Ge (P43212): theory against experiment

Density. Calculations give 5.99 g/cm³ with HSEsol, 5.77 g/cm³ with r²SCAN, 5.583 g/cm³ with PBE, 5.81 g/cm³ with HSE06 and 5.881 g/cm³ with PBEsol. In the lab it is 5880 kg/m³, or 5.88 g/cm³ (γ, tP12, metastable, decompressed from high pressure).

Bulk modulus. Calculations give 57.14 GPa with AM05, 63 GPa with r²SCAN, 51.82 GPa with PBE, 51.74 GPa with PW91, 65.28 GPa with LDA, 39.57 GPa with SevenNet-0 (machine-learned potential), 60.21 GPa with PBEsol, 33.26 GPa with Tersoff (force field), 58.94 GPa with GFN1-xTB (tight binding), 62.76 GPa with vdW-DF-cx, 56.33 GPa with PET-MAD-S 1.6 (machine-learned potential), 67 GPa with AFQMC on the volume (with the RPA's size correction), 54.83 GPa with PET-OMAD-S (machine-learned potential) and 51.53 GPa with optB88-vdW. Measurements give 76 GPa (Ge-III, st12, pressure derivative fixed at 5, compression).

Lattice constant a. Calculations give 6.016 Å with PBE, 5.933 Å with HSE06, 5.928 Å with PBEsol and 5.948 Å with r²SCAN. In the lab it is 5.93 Å (st12) and 5.927 Å (simple tetragonal st12 (Ge-III), X-ray diffraction).

Lattice constant c. Calculations give 6.995 Å with PBEsol, 7.162 Å with PBE, 7.101 Å with r²SCAN and 7.071 Å with HSE06. Measurements give 6.98 Å (γ, tP12, metastable, decompressed from β-Ge), 6.969 Å (simple tetragonal st12 (Ge-III), X-ray diffraction) and 6.98 Å (ST12 tetragonal (Ge-III), powder XRD).

Volume. Calculations give 20.51 Å³/atom with PBEsol, 20.85 Å³/atom with PET-MAD-S 1.6 (machine-learned potential), 21.45 Å³/atom with SevenNet-0 (machine-learned potential), 21.6 Å³/atom with PBE, 20.76 Å³/atom with HSE06, 20.67 Å³/atom with vdW-DF3-opt1, 21.95 Å³/atom with MACE-MPA-0 (machine-learned potential), 20.91 Å³/atom with r²SCAN, 19.98 Å³/atom with LDA, 22.38 Å³/atom with GFN1-xTB (tight binding), 21.67 Å³/atom with PET-OMat-S (machine-learned potential), 21.76 Å³/atom with PW91, 20.41 Å³/atom with AFQMC on the volume (with the RPA's size correction) and 21.42 Å³/atom with vdW-DF-cx. In the lab it is 20.45 Å³/atom (diffraction).